Formula; Space group; Case; Theory; Average volume per atom [Å³ per atom]; lab value
Au2CdSiSe3Te; Cm, No. 8; -; HSE06; 26.6; -
Pb2SnS2Te; P-3m1, No. 164; under 6 GPa pressure; r2SCAN; 25.8; -
L12 ZrPt3; -; -; MS-PBEl; 16.0; volume = 15.88 Å³/atom (diffraction)
ordered In0.5Al0.5As0.25Sb0.75; P-4m2, No. 115; -; PBEsol; 30.2; -
ordered Ba0.5Sr0.5PdZn; P-3m1, No. 164; -; PBEsol; 24.2; -
MgCuAl; I4mm; -; PET-MAD-S 1.6 (machine-learned potential); 15.6; -
BaFBr; Pnma; -; MS0; 31.8; BaFBr (P4/nmm): volume = 25.20 Å³/atom (diffraction)
Fe2P-type Pt2Ge; -; -; PET-OMat-S (machine-learned potential); 15.9; -
AgAl7; P-1, No. 2; -; r2SCAN; 16.2; -
Ta2Ge; I4/mmm, No. 139; -; HSEsol; 16.6; -
SrMgAg2Zn2; P-3m1, No. 164; -; OFR2; 21.0; -
NbTi; Cmmm; -; r2SCAN; 17.5; -
ordered GaAs0.6Sb0.4; R3m, No. 160; -; HISS; 24.7; -
RbLiZnO2; I-4m2, No. 119; -; SevenNet-0 (machine-learned potential); 14.7; -
KTl2AlF6; Fm-3m, No. 225; -; WC; 16.1; -
Si2S3O; C2, No. 5; -; HSE12s; 20.7; -
Zr5Hg; P4/mmm, No. 123; -; LDA; 21.2; -
V4Rh4Zn3In; I4mm, No. 107; -; r2SCAN; 14.1; -
CaScTaIr2; I-4m2; -; r2SCAN; 20.9; -
W; Pm-3n; +2.4% biaxial strain in the (110) plane; PBEsol; 16.4; unstrained W (Pm-3n): volume = 16.42 Å³/atom (diffraction)
AgPF4; P4/mmm; -; PBEsol; 12.3; -
B2PAs; I-42d, No. 122; -; GFN1-xTB (tight binding); 12.5; -
LiBa2AgBr6; R3, No. 146; -; PBEsol; 30.5; -
Tl2MgSiS4; I-42m, No. 121; -; AM05; 23.7; -